## Mg$_{2}$Mo$_{4}$NiRh$_{5}$ [I4/mmm], (001) in-plane biaxial strain of +2%
GAM results
density of states within about 0.4 eV of the Fermi level: 0.781 states/eV per atom

## ordered TiSe$_{1.75}$Te$_{0.25}$ [P3m1]
r2SCAN+SOC results
remark: doubtful: it includes the strain energy of another functional's geometry
formation energy: -1.24 eV per atom

## disodium hexafluorozirconate [P$\bar{3}$1m]
PBEsol results
remark: doubtful
mean electron effective mass: 5.95 electron masses

## V$_{7}$Co [Pm$\bar{3}$]
RPA@r2SCAN results
formation energy: -0.06 eV per atom

## HfCuSi2 [P4/nmm]
r2SCAN results
lattice constant a: 3.666 Å
lattice constant c: 8.961 Å
density: 8.223 g/cm³
mean distance to the nearest neighbour: 2.524 Å
observed: a = 3.732, c = 8.99 Å (AsCuSiZr type, X-ray diffraction)

## HfZrRuCo [F$\bar{4}$3m]
MACE-MPA-0 (machine-learned potential) results
lowest optical phonon at the zone centre (negative if imaginary): 129.6 cm⁻¹

## ethanedinitrile [Pbca]
LDA results
computed smallest direct gap: 4.757 eV

## Ca$_{2}$MnO$_{3}$ [Immm], uniaxial [010] strain of +3.6%, laterally clamped
LDA results
remark: doubtful
hole mass (harmonic mean over directions): 5.636 m_e

## TlRbSn2O3 [R-3m]
LDA results
remark: doubtful: it includes the strain energy of another functional's geometry
formation energy: -1.33 eV per atom

## hafnium mononitride [P6$_{3}$/mmc], under uniaxial strain of -2.25% in the [0001] direction
r2SCAN results
density of states within about 0.2 eV of the Fermi level: 0.228 states/eV per atom
energy relative to the unstrained cell: 10.36 meV/atom
uniaxial stress, positive in tension: -13.00 GPa

## BiP [P21/m], at 0.5 GPa
r2SCAN results
density of states within about 0.2 eV of the Fermi level: 0.348 states/eV per atom
mean Fermi velocity: 9.502 10⁵ m/s
enthalpy relative to the C2/m structure: 21.38 meV/atom

## USn [R$\bar{3}$m], uniaxial [0001] strain of +2.4%, laterally clamped
LDA results
net magnetic moment: 0.90 μB per atom

## SrGa4Ge3 [P4/mmm]
PBEsol+D3(BJ) results
density of states within about 0.2 eV of the Fermi level: 0.451 states/eV per atom

## Sr$_{2}$SeI$_{2}$ [P$\bar{3}$m1], keeping the Sr$_{2}$TeI$_{2}$ lattice
HSE06+D3(BJ) results
computed band gap: 3.91 eV

## Mg2SnHg2S5 [R3m]
MACE-MPA-0 (machine-learned potential) results
remark: without LO-TO splitting
highest zone-center phonon frequency: 343 cm⁻¹

## BaSrYVO6 [I-4]
r2SCAN results
volume: 13.7 Å³ per atom

## NiTi [P31m], at 2 GPa
EAM (force field) results
remark: doubtful
volume: 13.9 Å³ per atom
observed: NiTi (P21/m) at ambient pressure: volume = 13.68 Å³/atom (diffraction)

## SbN$_{3}$ [R3]
RPA@r2SCAN results
formation energy: 1.26 eV per atom

## W$_{2}$Ru [I4/mmm]
r2SCAN+rVV10 results
density of states within about 0.2 eV of the Fermi level: 1.024 states/eV per atom
mean Fermi velocity: 4.429 10⁵ m/s

## MnFeCo$_{4}$Ga$_{2}$ [R3m], R3m configuration, 75% heteroatomic pairs
MACE-MPA-0 (machine-learned potential) results
bulk modulus: 182 GPa

## Hf$_{2}$Ti$_{2}$Al$_{3}$ [P6/mmm], under uniaxial strain of +1.5% in the [1$\bar{1}$00] direction
r2SCAN results
density of states within about 0.2 eV of the Fermi level: 0.435 states/eV per atom
energy relative to the unstrained cell: 2.657 meV/atom
uniaxial stress, positive in tension: 3.401 GPa

## VNi [P4/mmm]
MEAM (force field) results
lowest optical phonon at the zone centre (negative if imaginary): 205.0 cm⁻¹

## TaWSi$_{3}$C$_{5}$ [P3m1]
PET-OMat-S (machine-learned potential) results
elastic constant C44: 33.09 GPa
Poisson's ratio (Hill average): 0.335
longitudinal speed of sound in a polycrystal: 6.507 km/s
transverse speed of sound in a polycrystal: 3.239 km/s
elastic Debye temperature: 476.1 K

## NbSeS [P$\bar{3}$m1], P$\bar{3}$m1 configuration, 25% heteroatomic pairs
rev-vdW-DF2 results
computed band gap: 0.00 eV